How well do first-principles methods describe C8H6ClN3O2S4 (P-1)?

Volume: experiment: 13.89 Å³/atom (293 K, diffraction) | calculated: r2SCAN+rVV10 13.17 Å³/atom